Computed values

Crystal; Symmetry; Theory; Remark; Average volume per atom [Å3/atom]; lab value
CdSnO2; #107; CHGNet 0.3.0 (machine-learned potential); doubtful: it relaxed to a cell whose proportions differ from the given one's by over 8%; 22.6; -
Fe3Sn; Fm-3m; MACE-MPA-0 (machine-learned potential); -; 13.7; Fe3Sn (P63/mmc): volume 13.98 Å³/atom (diffraction)
rhombohedral perovskite KNbO3; -; MACE-MPA-0 (machine-learned potential); -; 13.7; KNbO3 (P4mm): volume 12.98 Å³/atom (diffraction)
wurtzite BeTe; -; GFN1-xTB (tight binding); -; 21.4; -